compound, space group, case, functional, remark, result, measured
AgBaS2, No. 63, -, DFT-LDA, -, density of states within about 0.4 eV of the Fermi level 0.372 states/eV per atom, -
AgCuIn2, P-6m2, -, HSE06 hybrid DFT, -, density of states within about 0.4 eV of the Fermi level 0.285 states/eV per atom, -
Ga2GeTe, R-3m, -, SCAN, -, density of states within about 0.4 eV of the Fermi level 0.450 states/eV per atom, -
RhLaBC, No. 129, -, r2SCAN meta-GGA, -, density of states within about 0.4 eV of the Fermi level 0.607 states/eV per atom, -
BiZn2CdSb, No. 156, periodic 3/3 multilayer, DFT-LDA, -, density of states within about 0.4 eV of the Fermi level 0.293 states/eV per atom, -
WB4, No. 71, -, DFT-LDA, -, density of states within about 0.4 eV of the Fermi level 0.098 states/eV per atom, -
Cu3BaSi, No. 129, -, r2SCAN meta-GGA, -, density of states within about 0.4 eV of the Fermi level 0.470 states/eV per atom, -
Sc6BC, P2/m, 1 + 1 superlattice, r2SCAN meta-GGA, "doubtful: the average over energy may be far from the value at the Fermi level itself, and can even change the other way", density of states within about 0.4 eV of the Fermi level 1.083 states/eV per atom, -
In2Cd2AuRh, No. 99, periodic 1/1 multilayer, HSE06 hybrid DFT, -, density of states within about 0.4 eV of the Fermi level 0.424 states/eV per atom, -
MoCrP2, No. 187, periodic 2/2 multilayer, vdW-DF2, -, density of states within about 0.4 eV of the Fermi level 0.561 states/eV per atom, -
InPtCoMg, No. 123, periodic 2/2 multilayer, r2SCAN meta-GGA, -, density of states within about 0.4 eV of the Fermi level 0.568 states/eV per atom, -
Ca2Rh2SiGeN2, P21/m, 2 + 2 superlattice, DFT (PBEsol), -, density of states within about 0.4 eV of the Fermi level 0.210 states/eV per atom, -
Nb2CaSrO6, No. 123, periodic 1/1 multilayer, TASK, -, density of states within about 0.4 eV of the Fermi level 0.244 states/eV per atom, -
MoNbTaZrS8, No. 6, periodic 2/2 multilayer, DFT-LDA, -, density of states within about 0.4 eV of the Fermi level 0.557 states/eV per atom; largest spin moment on one atom 0.001 μB, -
C14 Co3Nb2Si, -, -, DFT-LDA, -, density of states within about 0.4 eV of the Fermi level 1.144 states/eV per atom, -
Ta3Fe2, I4/mmm, -, r2SCAN meta-GGA, -, density of states within about 0.4 eV of the Fermi level 0.805 states/eV per atom; spin polarisation near the Fermi level -19.74 %; largest spin moment on one atom 2.377 μB, -
TaNbCo6, P4/mmm, 1 + 1 superlattice, r2SCAN meta-GGA, -, density of states within about 0.4 eV of the Fermi level 0.838 states/eV per atom, -
Sn2AuAgPd4, No. 129, periodic 2/2 multilayer, r2SCAN meta-GGA, -, density of states within about 0.4 eV of the Fermi level 0.383 states/eV per atom, -
SnCuU, No. 194, -, rVV10, -, density of states within about 0.4 eV of the Fermi level 1.310 states/eV per atom; spin polarisation near the Fermi level 37.55 %; largest spin moment on one atom 2.127 μB, -
Cu4SnGeS2Te4, Pmm2, 1 + 1 superlattice, r2SCAN+SOC, -, density of states within about 0.4 eV of the Fermi level 0.262 states/eV per atom, -
HgCdSeS, No. 166, periodic 2/2 multilayer, r2SCAN meta-GGA, -, density of states within about 0.4 eV of the Fermi level 0.349 states/eV per atom, -
FeIr2Co, P4/mmm, -, HSE06 hybrid DFT, -, density of states within about 0.4 eV of the Fermi level 0.635 states/eV per atom; spin polarisation near the Fermi level 9.58 %; largest spin moment on one atom 3.457 μB, -
ZnPd3, P63/mmc, -, r2SCAN meta-GGA, -, density of states within about 0.4 eV of the Fermi level 0.818 states/eV per atom, -
In2TeSe, No. 160, -, DFT (PBEsol), -, density of states within about 0.4 eV of the Fermi level 0.281 states/eV per atom, -
FeMoTi6, No. 200, -, DFT-LDA, -, density of states within about 0.4 eV of the Fermi level 1.709 states/eV per atom, -
Sc4As2BiSb, No. 166, periodic 2/2 multilayer, r2SCAN meta-GGA, -, density of states within about 0.4 eV of the Fermi level 0.196 states/eV per atom, -
InBiP2, No. 160, -, DFT-LDA, -, density of states within about 0.4 eV of the Fermi level 0.433 states/eV per atom, -
AsTe, No. 225, -, DFT-LDA, -, density of states within about 0.4 eV of the Fermi level 0.519 states/eV per atom, -
AlSb, No. 194, -, sX-LDA, -, density of states within about 0.4 eV of the Fermi level 0.309 states/eV per atom, -
CuIrAl4, Pmmn, 2 + 2 superlattice, DFT-LDA, -, density of states within about 0.4 eV of the Fermi level 0.399 states/eV per atom, -
GaAl, No. 12, periodic 2/2 multilayer, WC, -, density of states within about 0.4 eV of the Fermi level 0.376 states/eV per atom, -
CoMnGe, No. 194, -, AM05, -, density of states within about 0.4 eV of the Fermi level 0.808 states/eV per atom; spin polarisation near the Fermi level -11.88 %; largest spin moment on one atom 2.490 μB, "ordered moment = 2.4 μB (hexagonal Ni2In-type, for Mn, NMR)"